First-principles data

Calculations on MnFeGa2 [P4/mmm] with r²SCAN, with independent particles yield an extinction coefficient k of the film at 365 nm of 3.00 and a n$_{film}$(365 nm) of 3.35.

Calculations on In2 Mg2 S1 Se4 [P$\bar{3}$m1] with DD-r²SCANH with spin-orbit coupling yield a difference between the lowest direct and fundamental band gaps (E$_{dir}$ − E$_g$) in DD-r2SCANH of 0.00 eV.

Calculations on As1 Te3 Zr3 [R3m] with r²SCAN+rVV10 yield a volumetric mass density of 6.68 g/cc, an E$_{compound}$ − E$_{competing}$ phases of 98 meV atom⁻¹, a cohesive energy (E$_{coh}$) of 5.13 eV atom⁻¹ and a N(E$_F$) of 0.62 per eV per atom.

With r²SCAN, we obtain for Hf3 N2 Si1 [P6$_3$/mmc] a volumetric mass density of 11.99 g/cc, an E$_{compound}$ − E$_{competing}$ phases of 149 meV atom⁻¹, a cohesive energy (E$_{coh}$) of 6.97 eV atom⁻¹ and a N(E$_F$) of 0.27 per eV per atom.

Calculations on Ir2 Mg1 Sc3 [P$\bar{3}$m1] with r²SCAN yield a volumetric mass density of 8.47 g/cc, an E$_{compound}$ − E$_{competing}$ phases of -4 meV atom⁻¹, a cohesive energy (E$_{coh}$) of 5.50 eV atom⁻¹ and a N(E$_F$) of 0.38 per eV per atom.

Calculations on Mn2CoB2 [Cmmm] with r²SCAN yield a B$_0$ of 220 GPa.

Calculations on B2 Mo2 Ta1 [P4/mbm] with the Boltzmann equation for a metal (on r²SCAN's electron-phonon coupling, with PBEsol's spin-orbit correction) yield an electron MFP at 300 K (r²SCAN, incl. SOC correction if any) of 3.6 nm, an intrinsic (phonon-limited) resistivity ρ at 300 K of 37.74 μΩ cm, an electrical resistivity of a square nanowire 8 nm wide at 300 K (r2SCAN, with any SOC correction) of 46.7 μΩ cm, an electron transport relaxation time τ$_{tr}$ at 300 K (Drude model, r2SCAN, incl. any SOC correction) of 6.1 fs, a resistivity anisotropy ρ$_{max}$/ρ$_{min}$ (r2SCAN, with any spin-orbit correction) of 1.60 and a phonon-limited resistivity at 300 K along the most conductive direction (r2SCAN, with any spin-orbit correction) of 33.02 μΩ cm.

Calculations on Cd1 Cu2 S3 Sn1 Te1 [Cm] with r²SCAN yield a r2SCAN-BTE κ$_l$ ∥ a at 300 K of 4.73 W m⁻¹ K⁻¹, a lattice thermal conductivity along the b axis at 300 K (BTE, r2SCAN) of 4.36 W m⁻¹ K⁻¹, a lattice thermal conductivity κ$_L$ in the c direction at 300 K from the phonon BTE with the r2SCAN functional of 4.19 W m⁻¹ K⁻¹, a cutoff MFP giving half of the total lattice thermal conductivity at 300 K by the BTE with the r2SCAN meta-GGA of 108.7 nm, a Tr(κ$_L$)/3 of the isotopically pure material at 300 K (BTE, r2SCAN functional) of 4.38 W m⁻¹ K⁻¹ and a 4-phonon to total scattering rate ratio for heat-carrying modes (phonon BTE, r2SCAN, 300 K) of 17.4 %.

Calculations on orthorhombic YCrO$_3$ with r²SCAN yield a B$_0$ of 208 GPa. Experiment gives it a bulk modulus of 208.4 GPa (synchrotron powder diffraction to 60 GPa).

With r²SCAN+rVV10, we obtain for C4 F6 Hg1(101) surface [P$\bar{1}$] an E$_{surf}$ of 0.14 J/m^2.

Calculations on Mg3ZnTe4 [P-43m] with r²SCAN yield a lattice thermal conductivity along the most conductive direction at 300 K (r2SCAN) of 11.65 W m⁻¹ K⁻¹.

With r²SCAN, we obtain for skutterudite Sn3Ir2S3 [R-3] a magnetic moment of 0.00 μB per atom.